Computed values

Crystal	Space group	Case	measured	Method	V/N [A^3/atom]
cubic CoMgO$_{3}$	Pm-3m	-	-	PET-OMat-S (machine-learned potential)	10.0
zinc-blende TeZn	-	-	volume = 28.22 Å³/atom (diffraction)	DFT-PBEsol	27.9
hexagonal MoPb$_{2}$	P6$_{2}$22	-	-	DFT-PBEsol	21.5
cubic O$_{3}$SnSr	-	4 GPa	O3SnSr (Pnma) at ambient pressure: volume = 13.13 Å³/atom (diffraction)	PET-OMat-S (machine-learned potential)	13.5